{"compound": "β-SiZr (100) surface", "system": "5.6 Å thick film", "method": "TM", "remark": "doubtful: it includes the strain energy of another functional's geometry", "E_surf [J m⁻²]": 2.64}
{"compound": "Ag3Ni3O8Te", "space_group": "C2/m", "method": "r2SCAN+rVV10", "remark": "doubtful: the average over energy may be far from the value at the Fermi level itself, and can even change the other way", "spin polarization near the Fermi level [%]": 89.40}
{"compound": "Fe4GaW3", "space_group": "Pmmm", "method": "DFT (r2SCAN)", "net spin moment [μB per atom]": 1.00}
{"compound": "BaCaPt (100) surface", "space_group": "P4/nmm", "system": "7.1 Å thick film", "method": "PET-OMat-S (machine-learned potential)", "E_surf [J m⁻²]": 0.36}
{"compound": "IrLaSn (10-10) surface", "space_group": "P-62m", "system": "19.3 Å thick film", "method": "r2SCAN+SOC", "D(E) averaged from about 0.2 eV below to about 0.2 eV above EF [states/eV per atom]": 0.667}
{"compound": "Ba2InO6Ta", "space_group": "Fm-3m", "system": "Sr dopant on a Ba site (Sr_Ba), 1 out of 8", "method": "DFT (PBEsol)", "lattice parameter a [Å]": 8.256, "avg. dopant–NN distance (12 neighbors) [Å]": 2.894, "lattice volume change on a per-atom basis [%]": -0.522}
{"compound": "AsClTe", "space_group": "P6_3mc", "system": "two-dimensional (2D) nanosheet, 1 layer thick", "method": "mBEEF", "electron band mass [m_0]": 0.18}
{"compound": "Ag3GaPd4 (100) surface", "space_group": "I4/mmm", "system": "8.3 Å thick film", "method": "DFT (r2SCAN)", "average nearest-neighbor distance [Å]": 2.644, "height difference between the highest and lowest nuclei in the film [Å]": 7.070, "smallest interatomic separation [Å]": 2.520}
{"compound": "Cu4PtRh (110) surface", "space_group": "P4/mmm", "system": "5.7 Å thick film", "method": "DFT (r2SCAN)", "D(E) averaged from about 0.2 eV below to about 0.2 eV above EF [states/eV per atom]": 0.870}
{"compound": "Ge5Sn", "space_group": "P2_1", "system": "neutral Ge monovacancy (V_Ge) (site 4 of 5), Sn-rich limit, 24-atom supercell", "method": "TPSS", "remark": "doubtful: it includes the strain energy of another functional's geometry", "ΔEf [eV]": 1.82}
{"compound": "Ag2Cr2S6Sb (010) surface", "space_group": "C2/m", "system": "16.1 Å thick film", "method": "DFT-LDA", "ionisation energy [eV]": 5.25}
{"compound": "F2MnSr2Te2", "space_group": "P-4m2", "system": "neutral Sr-on-Mn antisite (Sr_Mn), 28-atom simulation cell", "method": "r2SCAN+rVV10", "total spin magnetic moment of the cell [μ_B]": 5, "largest on-site spin moment [μ_B]": 4.418}
{"compound": "C4Ta2TiW (100) surface", "space_group": "I-4m2", "system": "4.4 Å thick film", "method": "PBEsol+DMFT", "theoretical energy band gap [eV]": 0.00}
{"compound": "Sc8Se3S4", "space_group": "C2/m", "system": "P substituting for S (site 3 of 3), 1 in 8", "method": "hybrid DFT (HSE06)", "D(E) averaged from about 0.4 eV below to about 0.4 eV above EF [states/eV per atom]": 0.365}
{"compound": "AuPt3", "space_group": "Pmmm", "system": "neutral Au-on-Pt antisite (Au_Pt) (next to 2 Au and 10 Pt), Pt-rich limit, 32-atom supercell", "method": "DFT (r2SCAN)", "ΔEf [eV]": -0.12}
{"compound": "PtSSe", "space_group": "C2/m", "method": "HSE06+D3", "average interlayer distance d [Å]": 5.215}
{"compound": "Fe6GaMn", "space_group": "P-6m2", "system": "neutral Ga-on-Fe antisite (Ga_Fe) (site 2 of 2), 24-atom simulation cell", "method": "DFT (PBEsol)", "remark": "doubtful", "D(E) averaged from about 0.4 eV below to about 0.4 eV above EF [states/eV per atom]": 1.014, "spin polarization near the Fermi level [%]": -7.19, "total spin magnetic moment of the cell [μ_B]": 15.27, "largest on-site spin moment [μ_B]": 2.401}
{"compound": "FeKO2", "space_group": "I-42d", "method": "DFT (r2SCAN)", "largest on-site spin moment [μ_B]": 3.645, "experimental value": "FeKO2 (Pbca): ordered moment 3.91 μB (for Fe, neutron powder diffraction)"}
{"compound": "Ag4AlAu", "space_group": "Cmmm", "method": "PET-OMat-S (machine-learned potential)", "Voigt–Reuss–Hill shear modulus [GPa]": 22.74, "VRH Young's modulus [GPa]": 63.39, "Poisson's ratio (Hill)": 0.394, "polycrystalline P-wave velocity [km s⁻¹]": 3.525, "polycrystalline transverse sound velocity [km s⁻¹]": 1.473, "θD from elastic constants [K]": 191.8}
{"compound": "Cu2GeHgS2Te2", "space_group": "Fmm2", "method": "DFT (PBEsol)", "volume [Å3/atom]": 23.5}
{"compound": "Y5Ge3C", "space_group": "P63/mcm", "system": "Sn substituting for Ge, 16.7% Sn", "method": "hybrid DFT (HSE06)", "D(E) averaged from about 0.4 eV below to about 0.4 eV above EF [states/eV per atom]": 0.319}
{"compound": "CuIrNiS4", "space_group": "Imma", "method": "hybrid DFT (HSE06)", "D(E) averaged from about 0.4 eV below to about 0.4 eV above EF [states/eV per atom]": 0.215}
{"compound": "InSiTe3", "space_group": "P-31m", "system": "Mo dopant on a Te site (Mo_Te), 1 out of 18", "method": "r2SCAN+rVV10", "energy of substitution [eV]": 3.49}
{"compound": "MgO4V2", "space_group": "Imma", "system": "Al dopant on a Mg site (Al_Mg), 1 out of 4", "method": "hybrid DFT (HSE06)", "remark": "doubtful: it includes the strain energy of another functional's geometry", "energy of substitution [eV]": -0.32}
{"compound": "Pt4S3Se3Te2", "space_group": "Cm", "system": "sheet, 2 layers", "method": "HISS+SOC", "remark": "doubtful: this k-mesh is coarse for a metal", "ionisation energy [eV]": 5.55}
{"compound": "Al2Au7Cu", "space_group": "I4/mmm", "system": "neutral Cu-on-Al antisite (Cu_Al), pure-element reservoirs, 30-atom supercell", "method": "MACE-MPA-0 (machine-learned potential)", "ΔEf [eV]": 1.13}
{"compound": "In3PAs2", "space_group": "P-3m1", "system": "(10-10) surface, 3.4 Å film", "method": "DFT (PBEsol)", "remark": "doubtful", "D(E) averaged from about 0.2 eV below to about 0.2 eV above EF [states/eV per atom]": 0.455}
{"compound": "CdO8Zn7", "space_group": "P3m1", "system": "neutral native O interstitial (O_i), pure-element reservoirs, 48-atom supercell", "method": "DFT (r2SCAN)", "ΔEf [eV]": 1.44}
{"compound": "Au2In2Ni3", "space_group": "R-3m", "method": "r2SCAN+rVV10", "volume [Å3/atom]": 15.5}
{"compound": "AgAuPdSn", "space_group": "F-43m", "system": "(110) surface, 4.6 Å film", "method": "hybrid DFT (HSE06)", "remark": "doubtful", "WF [eV]": 4.37}
{"compound": "Cu3IrMg2", "space_group": "R-3m", "system": "neutral Ir-on-Cu antisite (Ir_Cu), pure-element reservoirs, 24-atom supercell", "method": "DFT (r2SCAN)", "ΔEf [eV]": 0.07}
{"compound": "Cd4Te3Se", "space_group": "Cm", "method": "PBEsol+D3(BJ)", "formation enthalpy [eV/atom]": -0.27}